Simulation summary

Within learned potential, on a structure that it relaxed and DFT didn't, a (010)-oriented surface of orthorhombic nickel silicide (NiSi) (space group #63) is found to have a MLIP adsorption energy of H (MLIP-relaxed structure, no DFT relaxation) of -0.22 eV, a MLIP adsorption energy of CO at the MLIP-relaxed geometry, without DFT relaxation of -0.75 eV and a MLIP adsorption energy of H relative to that of CO (MLIP-relaxed structure, no DFT relaxation) of 0.52 eV.
hexagonal potassium magnesium gold arsenide (K2MgAuAs) (space group #194) was studied in HSE, where its calculated direct gap E_g^dir equals 1.29 eV and its calculated band gap in the presence of spin-orbit coupling equals 1.17 eV.
Within r2SCAN+rVV10, monoclinic mercury zinc telluride (Hg2ZnTe3) (space group #9) is found to have an average volume per atom of 32.3 Å^3/atom.
Within r²SCAN, orthorhombic lithium europium arsenide (LiEuAs) (space group #62) is found to have an average volume per atom of 21.9 Å^3/atom.
Within HSE, tetragonal Sr3AlO4F (space group #140) is found to have a calculated VBM–CBM gap of 5.92 eV.
MnSb2O6 (space group P42/mnm) was studied in r²SCAN, where its average volume per atom equals 11.7 Å^3/atom. As measured, MnSb2O6 (P321) has a volume of 11.73 Å³/atom (diffraction).
the (101) L10 CuAu surface (space group #123) was studied in r²SCAN, where its WF equals 4.97 eV.
Within r²SCAN, the (10-12) surface of YZr3N4 (space group P63/mmc) is found to have a WF of 2.99 eV.
Within HSE, monoclinic Co4Sc3Cr2V3O16 (space group #4) is found to have a calculated direct gap E_g^dir of 2.80 eV.
Within r2SCAN+rVV10, hexagonal ordered W0.5Mo0.5SeS (space group #187) is found to have an average volume per atom of 19.4 Å^3/atom.
Within r2SCAN+rVV10, orthorhombic In3Se2S (space group #58) is found to have an enthalpy of formation of -0.66 eV atom⁻¹.
Within HSE06+D3, rhombohedral ordered GaTe0.5Se0.5 (space group #160) is found to have an average volume per atom of 26.1 Å^3/atom.
Within r2SCAN+D4, trigonal Sc6AsTe7I7 (space group #150) is found to have a calculated direct gap E_g^dir of 1.58 eV.
Within evGW0, Ag2MgSiSe3S (space group Cm) is found to have a calculated VBM–CBM gap of 2.37 eV.
CaLaAlSi (space group Amm2) was studied in r²SCAN, where its average volume per atom equals 26.9 Å^3/atom.
Within r2SCAN+rVV10, hexagonal intermetallic CdAl (space group #194) (face: (0 0 1)) is found to have an average surface energy of the equilibrium crystal shape of 0.67 J/m2, a Wulff area fraction of the main facet family of 38 %, a particle flatness (Wulff model) of 1.6, an elongation of the equilibrium crystal shape of 1, a formation energy at a particle size of 5 nm of 0.176 eV atom⁻¹ and a proportion of the equilibrium crystal habit covered by {0001} faces of 38 %.
Ta4W18SbP (space group P4mm) was studied in PBEsol, for its lowest face, where its γ_s equals 0.54 J/m2 and its work function equals 4.74 eV.
Within r²SCAN, hexagonal intermetallic La7Au3 (space group #186) is found to have a crystallographic density D_x of 7.99 g/cm³, an energy above the lowest-energy combination of other phases of 0 meV atom⁻¹, a cohesive energy of 4.34 eV atom⁻¹ and a DOS(E_F) of 0.99 per eV per atom.
Within r2SCAN+U, monoclinic lanthanum cobalt tin oxide (La2CoSnO6) (space group #14) is found to have a magnetic moment per atom of 0.00 μB per atom.
monoclinic titanium vanadium cobalt germanide (Ti47VCoGe47) (space group #6) was studied in r²SCAN, where its crystallographic density D_x equals 6.29 g/cm³, its cohesive energy equals 4.90 eV atom⁻¹ and its DOS(E_F) equals 0.302 per eV per atom.
tetragonal Ta31Sb4Se5 (space group #75) was studied in r²SCAN, where its crystallographic density D_x equals 14.28 g/cm³, its energy above the lowest-energy combination of other phases equals 91 meV atom⁻¹, its cohesive energy equals 6.93 eV atom⁻¹ and its DOS(E_F) equals 0.65 per eV per atom.
Within DD-r2SCANH with spin-orbit coupling, monoclinic magnesium zinc telluride (Mg2ZnTe3) (space group #9) is found to have a DD-r²SCANH direct–fundamental gap difference E_g,dir − E_g of 0.00 eV.
the (001) tetragonal Sr4Ti4CN7 surface (space group #111) was studied in r²SCAN, where its WF equals 2.53 eV.
orthorhombic PaSbO4 (space group #33) was studied in r²SCAN, where its average volume per atom equals 16.6 Å^3/atom.
NiGa2O4 (space group P21/m) was studied in r2SCAN+U (remark: with most of the surface rearranged), where its average surface energy of the equilibrium crystal shape equals 0.91 J/m2, its Wulff area fraction of the main facet family equals 55 %, its particle flatness (Wulff model) equals 1.62, its elongation of the equilibrium crystal shape equals 1.04, its sphericity Ψ of the equilibrium particle shape equals 0.78 and its formation energy at a particle size of 5 nm equals -1.813 eV atom⁻¹.
hexagonal potassium calcium gold arsenide (K2CaAu3As3) (space group #194) was studied in r²SCAN, where its G equals 21 GPa and its elastic modulus (E) equals 54 GPa.
monoclinic HfMo6S14I4Br2Cl6 (space group #5) was studied in HSE, where its calculated VBM–CBM gap equals 2.76 eV.
tetragonal La2O2Te (space group #139) (face: (0 0 1), rich: Te) was studied in r²SCAN, where its E_surf of the energetically preferred (001) termination in the Te-rich limit equals 0.71 J/m2.
monoclinic mercury cadmium palladium oxide (Hg8Cd7PdO16) (space group #14) was studied in HSEsol, where its calculated VBM–CBM gap equals 1.39 eV.
triclinic Sn3(SO4)2(SeO4)4 (space group #2) was studied in r2SCAN+rVV10, averaged at 300 K, where its average hole effective mass equals 11.24 m_0.
Hf3TiO8 (space group I-42m) was studied in r²SCAN, where its average volume per atom equals 10.9 Å^3/atom.
BaPtSb (space group P-6m2) was studied in r2SCAN+rVV10, where its G equals 25 GPa and its elastic modulus (E) equals 67 GPa.